Computed values

Task: estimate the LDA result for a free-standing 2D crystal of 1T-chromium ditelluride (4 layers).
Answer: work function 5.29 eV

Q: What does PBEsol give for a sheet of ZrSeTe?
A: The work function is 4.94 eV.

Q: What does PBE give for the (110) face-centered cubic cobalt metal surface (6.2 Å film)?
A: The work function is 4.49 eV.
As measured, Co (fcc, Fm-3m) has a work function of 5 eV.

Task: estimate the r²SCAN result for the (100) AlCoAg surface (I4mm) (5.8 Å film).
Answer: work function 4.10 eV

Task: estimate the r²SCAN result for the (100) Hf2CSi surface (Imm2) (4.6 Å film).
Answer: work function 3.97 eV

Q: What does PBEsol give for the (0001) hexagonal tungsten silicide surface (P6_222) (6.6 Å film)?
A: The work function is 4.39 eV.
Experimentally, WSi2 (I4/mmm) has a work function of 4.62 eV.

Task: estimate the PW91 result for a film, in (101) orientation, of FeMn (about 8 Å thick ({111} on the underlying cubic axes), with Pt for the outermost Mn) (remark: doubtful: the cells may be in different spin or electronic states, so their differences needn't come from the stated change).
Answer: work function 5.38 eV

Q: What does PBEsol give for the (10-10) AuPt surface (R-3m) (5.7 Å film)?
A: The work function is 5.56 eV.

Task: estimate the r²SCAN result for the (001) nickel surface (Fm-3m) (21.1 Å film).
Answer: work function 4.96 eV
Measurements on the (001) surface of Ni (Fm-3m) find a work function of 5.22 eV ((001) face).

Q: What does HSE06 give for the (010) SnSi3CGe3 surface (Cm) (11.4 Å film) (remark: doubtful)?
A: The work function is 4.44 eV.

Q: What does LDA give for the (001) Al5Ni surface (P2/m) (19.7 Å film) (remark: doubtful: the cells may differ in a second way, such as a distortion that only some of them made, so their differences needn't come from the stated change)?
A: The work function is 4.05 eV.

Task: estimate the PBEsol result for the neutral v(Se) defect in a sheet of HfSSe (36-atom cell).
Answer: work function 4.87 eV

Task: estimate the LDA result for the (010) WSiGe surface (Pmmn) (4.0 Å film).
Answer: work function 4.74 eV

Q: What does r²SCAN give for the (100) Ti4ZrHfN6 surface (C2/m) (4.6 Å film)?
A: The work function is 3.34 eV.

Task: estimate the optB88-vdW result for the (100) NbTiO4 surface (Cmmm) (13.4 Å film).
Answer: work function 5.15 eV

Task: estimate the revPBE+D3(BJ) result for the (11-20) surface of rhombohedral Sb (R-3m) (8.7 Å film).
Answer: work function 4.04 eV
When Sb (R-3m) is measured, the work function is 4.56 eV (mean of literature values, surface cleanliness less certain).

Q: What does r²SCAN give for the (11-20) NbCrC2 surface (P-6m2) (5.8 Å film) (remark: doubtful)?
A: The work function is 3.83 eV.

Task: estimate the PBE result for a (110) film of LiRuGa2 (about 11 Å thick, with In for the outermost Ga).
Answer: work function 4.16 eV

Task: estimate the RPBE result for a sheet of HfTaS2TeSe.
Answer: work function 4.65 eV

Task: estimate the LDA result for the neutral Te(Ga) defect in a sheet of gallium monotelluride (under +2.4% of biaxial strain in its plane, 36-atom cell) (remark: doubtful).
Answer: work function 4.64 eV

Q: What does rSCAN give for the (100) Cu2LaSi2 surface (I4/mmm) (8.2 Å film)?
A: The work function is 3.97 eV.

Q: What does PBEsol give for Se substituting for As in a sheet of In2AsBi (11.1% Se) (remark: doubtful)?
A: The work function is 4.12 eV.

Task: estimate the PBEsol result for the (11-20) InTaS2 surface (P-6m2) (8.2 Å film).
Answer: work function 4.16 eV

Q: What does r²SCAN give for the (010) AgW3Ta surface (Cm) (6.8 Å film)?
A: The work function is 4.82 eV.

Q: What does PBE give for the (0001) SnPb3 surface (P6_3/mmc) (5.6 Å film)?
A: The work function is 3.93 eV.

Q: What does PBE give for the (100) MnVP surface (P4/nmm) (8.7 Å film) (remark: doubtful)?
A: The work function is 4.34 eV.

Q: What does PBEsol give for the (100) GaMgN surface (P4/nmm) (4.8 Å film) (remark: doubtful)?
A: The work function is 4.17 eV.

Q: What does LDA give for a free-standing 2D crystal of carbon (R-3m) (2 layers) (remark: doubtful)?
A: The work function is 4.50 eV.
In experiments on C (graphene, P63/mmc), the work function is 4.31 eV (monolayer, film, 300 K, scanning Kelvin probe microscopy with gold-calibrated tip).

Q: What does rSCAN give for the (11-20) AlB2-type tantalum diboride surface (9.3 Å film)?
A: The work function is 4.84 eV.
Measurements on TaB2 (P6/mmm) find a work function of 4.09 eV (298 K).

Task: estimate the PBE result for the (100) BiFeI surface (Pmn2_1) (5.6 Å film) (remark: doubtful).
Answer: work function 4.17 eV

Task: estimate the PW91 result for a film, in (010) orientation, of ScBaGeSi (about 8 Å thick (on the ordered crystal's own axes)).
Answer: work function 3.34 eV

Q: What does r²SCAN give for the (11-20) delta-tungsten mononitride surface (8.6 Å film)?
A: The work function is 4.53 eV.
As measured, WN (phase not stated) has a work function of 5 eV.